Computed values

CsRbCu2SSe in Cm, 2 + 2 superlattice
functional: HSE06 hybrid DFT
conduction-band effective mass: 0.44 m₀

Cr4Ga in I4/m
functional: r2SCAN meta-GGA
spectral reflectance at 589 nm: 61.73 %
refractive index at 589 nm: 4.647
refractive index at 193 nm: 1.458
imaginary refractive index (193 nm): 2.026

orthorhombic Zn<sub>2</sub>Ag<sub>4</sub>Ba<sub>2</sub>SiGe in Pmn2<sub>1</sub>, #31, superlattice with 2/2 periodicity
functional: DFT (PBEsol)
electronic density of states near the Fermi level (within about 0.4 eV): 0.374 states/eV per atom

orthorhombic IrGe in Pnma, #62
functional: HSE06 hybrid DFT
V/N: 15.3 Å³ per atom
experimental value: volume 15.37 Å³/atom (diffraction)

monoclinic GaPdNiBa in P2/m, #10, superlattice with 1/1 periodicity
functional: r2SCAN meta-GGA
density: 6.888 g/cc
mean nearest-neighbor separation: 2.653 Å
unit-cell parameter b: 4.312 Å
cell length c: 7.489 Å
β angle of the conventional unit cell: 113.7 deg
mean nearest-neighbour (NN) distance of palladium for a coordination number of 6: 2.595 Å

tetragonal CdZnK<sub>2</sub>F<sub>6</sub> in P4/mmm, #123, superlattice with 1/1 periodicity
functional: SevenNet-0 (machine-learned potential)
bulk modulus K: 59 GPa

tetragonal AlPd<sub>2</sub> in I4/mcm, #140
functional: MACE-MPA-0 (machine-learned potential)
E<sub>form</sub>: -0.69 eV per atom

tetragonal RhCaSiN in P4/nmm, #129
functional: HSE06 hybrid DFT
theoretical energy gap: 0.00 eV

tetragonal NiCoW<sub>8</sub> in P4/n, #85, superlattice with 2/2 periodicity
functional: EAM (force field)
V/N: 15.3 Å³ per atom

trigonal Cd<sub>5</sub>ZnSeSTe<sub>4</sub> in P3m1, #156, superlattice with 1/1 periodicity
functional: PET-OMat-S+D3(BJ) (machine-learned potential)
bulk modulus K: 44 GPa

MnSe in P63/mmc
functional: DFT (PBEsol)
remark: not the ground state
density: 6.409 g/cc
mean nearest-neighbor separation: 2.592 Å
lattice parameter a: 3.760 Å
cell length c: 5.667 Å
mean nearest-neighbour (NN) distance of manganese for a coordination number of 6: 2.592 Å
experimental value: MnSe (Fm-3m): density 5.59 g/cm³

PdPtIn3Ga in Pma2, 2 + 2 superlattice
functional: DFT (PBEsol)
remark: doubtful: differences from other cells or methods may come from unequal k-meshes, smearings or other settings
V/N: 20.6 Å³ per atom

orthorhombic Co<sub>4</sub>NbMn in Pmma, #51, superlattice with 2/2 periodicity
functional: r2SCAN meta-GGA
V/N: 12.6 Å³ per atom

orthorhombic W<sub>2</sub>TaHfSi<sub>2</sub> in Fmm2, #42
functional: HSE06 hybrid DFT
E<sub>form</sub>: -0.38 eV per atom

orthorhombic Sc<sub>6</sub>SiGeS<sub>4</sub> in Pmmn, #59, superlattice with 2/2 periodicity
functional: r2SCAN meta-GGA
E<sub>form</sub>: -1.76 eV per atom

Al2SbAs in Cmmm, 1 + 1 superlattice
functional: DFT-LDA
E<sub>form</sub>: -0.24 eV per atom

Cu3Ni3Li2 in R-3m, 2 + 2 superlattice
functional: DFT (PBEsol)
theoretical energy gap: 0.00 eV

triclinic Bi<sub>2</sub>LuYO<sub>8</sub> in P-1, #2, superlattice with 2/2 periodicity
functional: DFT (PBEsol)
remark: doubtful
average electronic part of the relative permittivity: 6.838
polarization-averaged long-wavelength refractive index: 2.615

orthorhombic B<sub>2</sub>AsP in Pmc2<sub>1</sub>, #26
functional: PBEsol+D3(BJ)
remark: doubtful: it includes the strain energy of another functional's geometry
E<sub>form</sub>: -0.22 eV per atom

Li4AgAuSb2 in P-4m2, 1 + 1 superlattice
functional: PET-MAD-S 1.6 (machine-learned potential)
bulk modulus K: 52 GPa

tetragonal Ni<sub>2</sub>Rh<sub>4</sub>Sc<sub>2</sub>BC in P4/mmm, #123, superlattice with 1/1 periodicity
functional: OFR2
remark: doubtful: the average over energy may be far from the value at the Fermi level itself, and can even change the other way
electronic density of states near the Fermi level (within about 0.4 eV): 0.487 states/eV per atom

CuAgSc2S4 in I-4, 1 + 1 superlattice
functional: HSE06 hybrid DFT
V/N: 22.7 Å³ per atom

hexagonal RuPd in P-6m2, #187, superlattice with 1/1 periodicity
functional: DFT (PBEsol)
electronic density of states near the Fermi level (within about 0.4 eV): 1.374 states/eV per atom

tetragonal PdCoLa<sub>2</sub>Ge<sub>4</sub>Si<sub>2</sub> in P4mm, #99, superlattice with 2/2 periodicity
functional: DFT (PBEsol)
V/N: 18.3 Å³ per atom